Calculated properties

compound & symmetry & case & measured & functional & remark & result \\
\hline
InGa3As3P & Pm & - & - & PET-OMat-S (machine-learned potential) & without LO-TO splitting & highest optical phonon frequency at Γ 337 cm-1 \\
OTa & R$\bar{3}$m & at 8 GPa & - & r2SCAN & without LO-TO splitting & highest optical phonon frequency at Γ 389 cm-1 \\
TaRuPtNi & Pmmm & - & - & r2SCAN & - & N(E) within ~0.2 eV of E$_F$ 0.759 states/eV per atom; average Fermi velocity 2.837 10⁵ m/s; ħω_p (directional average) 4.285 eV; ρ × λ (directional average) 10.98 10⁻¹⁶ Ω m² \\
BiS$_2$ & C2/c & - & - & r2SCAN & - & calculated density 5.966 g/cc; nearest-neighbor distance averaged over all atoms 2.571 Å; a-axis length 12.55 Å; cell length b 7.149 Å; c-axis lattice parameter 7.255 Å; lattice parameter β (conventional cell) 110.9 ° \\
Sn2Te5 & C2/m & - & - & PET-MAD-S 1.6 (machine-learned potential) & - & E$_{form}$ -0.10 eV atom⁻¹ \\
Zr2CS MAX phase & P63/mmc & - & - & revTPSS & - & N(E) within ~0.2 eV of E$_F$ 0.214 states/eV per atom \\
GaHf$_2$N & R3m & at 10 GPa & - & HSE06 & - & calculated E$_g$ 0.00 eV \\
TiZrGe2Si2 & F222 & - & - & PBEsol+DMFT & - & long-time d-shell moment in the paramagnet (maximum over sites) 0.082 Bohr magnetons; largest instantaneous d-shell moment m$_{inst}$ 1.621 Bohr magnetons; quasiparticle mass enhancement factor m*/m$_b$ 1.063 \\
AuKSe$_2$ & P4/mbm & - & highest zone-centre phonon = 231 cm⁻¹ (far-infrared absorption) & optB88-vdW & without LO-TO splitting & highest optical phonon frequency at Γ 214 cm-1 \\
CaTe & P6$_3$/mmc & +1.5% uniaxial strain along [1-100] & - & PBEsol & - & lowest optical phonon frequency at Γ (imaginary shown as negative) 83.94 cm-1; lattice thermal conductivity at 300 K, averaged over x, y and z 4.671 W/(m·K); phonon thermal conductivity perpendicular to the c-axis at 300 K 4.369 W/(m·K); lattice thermal conductivity in the c direction at 300 K 5.276 W/(m·K); average κ$_L$ at 300 K (isotopically pure) 4.801 W/(m·K) \\
Co4Ga3Ge & P4/mmm & +0.5% uniaxial strain along [110] & - & HSE06 & - & N(E) within ~0.2 eV of E$_F$ 0.319 states/eV per atom; spin polarisation in the vicinity of the Fermi level -17.11 %; highest spin moment of any atom 1.080 Bohr magnetons \\
GaAlSSe2 & Cc & -3% biaxial strain in the (001) plane & - & PET-MAD-S 1.6 (machine-learned potential) & without LO-TO splitting & highest optical phonon frequency at Γ 492 cm-1 \\
AlHPRb & P6$_3$mc & - & - & AM05 & - & volume per atom 21.8 Å^3/atom \\
Ba$_3$Br$_4$Cl$_4$Sr & I4mm & - & - & PET-OMAD-S (machine-learned potential) & - & polycrystalline shear wave velocity 1.636 km s⁻¹; θ$_D$^el 170.3 K \\
BaCa3Se4 & P4/mmm & at 8 GPa & - & r2SCAN & - & volume per atom 25.6 Å^3/atom \\
Cu$_3$NaS$_4$Ti & P$\bar{4}$3m & - & - & DD-r2SCANH & - & calculated minimum vertical band gap 3.405 eV \\
LiZrRhPb & F-43m & - & - & BLYP & - & E$_{form}$ -0.52 eV atom⁻¹ \\
hcp In & P63/mmc & - & - & r2SCAN & without LO-TO splitting & highest optical phonon frequency at Γ 103 cm-1 \\
Al$_9$Ni$_2$Ti & P$\bar{1}$ & - & - & LDA & - & E$_{form}$ -0.24 eV atom⁻¹ \\
Al$_2$As$_3$Ga & Immm & - & - & PET-OMAD-S (machine-learned potential) & - & G$_{Hill}$ 26.49 GPa; VRH-averaged elastic modulus E 71.36 GPa; Poisson's ratio (Voigt–Reuss–Hill average) 0.347; longitudinal wave velocity of the polycrystalline aggregate 4.628 km s⁻¹; polycrystalline shear wave velocity 2.241 km s⁻¹; θ$_D$^el 284.6 K \\
CaLi$_4$N$_2$ & I4$_1$/amd & - & - & r2SCAN & - & volume per atom 12.8 Å^3/atom \\
GaInP$_3$Y & P6$_3$mc & - & - & GAM & - & volume per atom 26.1 Å^3/atom \\
CdHgMg$_2$SSe$_3$ & Amm2 & - & - & PBEsol & doubtful & average ε$_∞$ 6.624; static refractive index n(0) averaged over directions 2.574 \\
AuTbY$_2$Zn$_2$ & P$\bar{3}$m1 & - & - & r2SCAN & - & E$_{form}$ -0.55 eV atom⁻¹ \\
Ga$_4$Ir$_2$Sc & R$\bar{3}$m & - & - & HSE06 & - & N(E) within ~0.2 eV of E$_F$ 0.355 states/eV per atom \\
ordered Mg$_{0.2}$Cd$_{0.8}$S & R3m & - & - & LDA & - & volume per atom 23.9 Å^3/atom \\
CMgN$_2$ & R$\bar{3}$m & -2% biaxial strain in the (0001) plane & - & PBEsol & - & total (electronic + ionic) dielectric constant 7.9 \\
NiSi & Pmmn & - & a = 3.027 Å (powder XRD, on the paper's own axes); NiSi (orthorhombic, Pnma): density = 5.97 g/cm³ (calculated from X-ray lattice constants) & PBEsol & - & a-axis length 2.965 Å; cell length b 3.263 Å; c-axis lattice parameter 4.673 Å; calculated density 6.376 g/cc; nearest-neighbor distance averaged over all atoms 2.333 Å \\
Ba4SeTe3 & Cmmm & +1.6% biaxial strain in the (001) plane, other dimensions held & - & revM11 & - & calculated minimum vertical band gap 6.760 eV \\
O$_4$SnZr & Cmmm & at 2 GPa & - & LDA & - & calculated minimum vertical band gap 2.142 eV \\
ordered Hg$_{0.25}$Zn$_{0.75}$Te & P3m1 & - & - & r2SCAN & - & orientationally averaged effective hole mass (harmonic average) 0.226 m₀ \\
Cu2B2SSe3 & C2 & - & - & PBEsol & doubtful & average ε$_∞$ 9.681; static refractive index n(0) averaged over directions 3.111 \\